Compound & Space group & System & Functional & Remark & Calculated band gap [eV] & measured \\
\hline
AuW$_3$ & Pm$\bar{3}$n & - & PBEsol & - & 0.00 & - \\
Al$_4$YZn & F$\bar{4}$3m & constrained to the YMgAl$_4$ lattice & HSE06 & - & 0.00 & - \\
MgMn4S3Se2 & R3m & - & HSE06 & not the ground state & 1.74 & - \\
Br$_2$HK & I4/mcm & - & evGW0@r2SCAN & - & 7.27 & - \\
Nb2MoRu4Ag & P4/mmm & (001) biaxial strain, ε = -1% & optB88-vdW & - & 0.00 & - \\
ordered In$_{0.2}$Al$_{0.8}$As$_{0.8}$Sb$_{0.2}$ & R3m & +1% biaxial strain in (0001), no Poisson relaxation & PBEsol & - & 0.44 & - \\
IrCuAl2 & Cmme & at 6 GPa & r2SCAN & - & 0.00 & - \\
Ga$_4$Nb$_3$Ti & Pmm2 & (001) in-plane biaxial strain of +3% & HSE06 & - & 0.00 & - \\
ordered Ag$_2$Si$_{0.5}$Ge$_{0.5}$S$_3$ & P1 & - & GW (G0W0@r2SCAN) & - & 2.00 & - \\
MgZrCuRh & P-42m & - & HSEsol+SOC & - & 0.00 & - \\
Au$_4$Hf$_2$Pd$_3$ & C2/m & [010] axis strained uniaxially by +1.6% & r2SCAN+D3(BJ)-ATM & - & 0.00 & - \\
AuLiP$_2$Sr$_2$ & Pmm2 & - & HISS+SOC & - & 0.24 & - \\
BaO$_6$Pb$_2$Ti & P4mm & - & HSE06 & - & 1.41 & - \\
Nb$_3$Si$_2$Sn$_2$V & P$\bar{6}$m2 & - & HSEsol & - & 0.00 & - \\
AlO$_8$RbSe$_2$ & P$\bar{3}$m1 & at 8 GPa & RS-DDH & - & 7.12 & - \\
Sn4Se5 & I4/m & +4.5% shear strain between [100] and [001] & r2SCAN & - & 0.00 & - \\
MnPdP & P-62m & - & HSE12s & not the ground state & 0.00 & - \\
Se$_2$SnSr & Pmc2$_1$ & - & HSE06 & - & 0.57 & - \\
Ga2S3 & I41md & +1% uniaxial strain along [001] & HSE06 & - & 3.68 & unstrained Ga2S3 (Cc): band gap = 2.8 eV \\
ordered Na$_{0.25}$Li$_{0.75}$NbO$_3$ & Im$\bar{3}$m & - & AK13 & - & 2.20 & - \\
ordered In$_{0.125}$Ga$_{0.875}$Se$_{0.875}$S$_{0.125}$ & P3m1 & at 4.5 GPa & PBEsol+D3 & - & 0.72 & - \\
Hg$_5$Sn$_3$ & P4/mmm & - & AM05 & - & 0.00 & - \\
NiPt$_2$Ru$_3$ & C2/m & - & LDA & - & 0.00 & - \\
rock-salt CdS & Fm-3m & at 5 GPa & HSE06 & - & 1.24 & CdS (hexagonal, P63mc) at ambient pressure: band gap = 2.42 eV \\
ordered MgSe$_{0.5}$S$_{0.5}$ & P$\bar{4}$m2 & [100] axis strained uniaxially by -3% & GLLB-SC & - & 5.17 & - \\
LaNiO$_3$ & P4/mbm & - & PBEsol & - & 0.00 & LaNiO3 (R-3c): band gap = 0 eV (a metal, no gap) \\
HgPb$_2$SeTe$_2$ & I4/mmm & - & AM05+U+SOC & - & 0.00 & - \\
Al$_2$BaGa$_2$O$_7$ & R32 & - & LAK & - & 3.11 & - \\
Ag$_3$KS$_2$Se$_2$Zr & Cmm2 & (001) in-plane biaxial strain of +2% & r2SCAN0 & - & 3.02 & - \\
GeSnC & Ima2 & - & HSE06 & - & 0.00 & - \\
Hf$_3$SSe$_2$Te$_3$ & P3m1 & (0001) in-plane biaxial strain of +1.6% & HSE06 & - & 0.00 & - \\
TeSeO4 & Ima2 & - & HSE06 & - & 4.13 & - \\